## SnHgCu2S4 (Pmn21, #31)
PBE+U results
remark: doubtful: it includes the strain energy of another functional's geometry
energy relative to the I-42m structure: 4.68 meV/atom

## In2AgLiTe4 (I-4, #82)
DFT-PBE results
calculated smallest direct gap: 0.773 eV

## GaIn3As4 (P-43m, #215)
hybrid DFT (HSE06) results
calculated smallest direct gap: 0.321 eV
experiment: In0.75Ga0.25As (alloy, F-43m): band gap 0.57 eV (12 K, band-to-band photoluminescence peak)

## Sc2InGaN4 (Fmmm)
DFT-PBE results
volume: 12 Å³/atom

## TiSnPb2O6 (P4mm, #99)
DFT-PBE results
hole mass (harmonic mean over directions): 0.696 m_e
energy relative to the P4/mmm structure: -31.18 meV/atom

## HfMg4SiO8 (F-43m, #216)
DFT (LDA) results
bulk modulus: 167 GPa

## GaLuO3 (R3c, #161)
DFT (LDA) results
elastic Debye temperature: 428.4 K

## RuNb (R-3m, #166)
DFT-PBE results
remark: doubtful: it includes the strain energy of another functional's geometry
energy relative to the CsCl type structure: 220.1 meV/atom